First-principles data

* TlSc2P3 (P-6m2): MACE-MPA-0 (machine-learned potential) (remark: without LO-TO splitting) maximum zone-center phonon frequency (no LO-TO splitting) 297 cm^-1
* ceria (CeO2) (Fm-3m): DFT (LDA) (remark: without LO-TO splitting) maximum zone-center phonon frequency (no LO-TO splitting) 446 cm^-1; vs lab value: highest zone-centre phonon 464 cm⁻¹ (cubic fluorite, ceramic, 300 K, Raman scattering)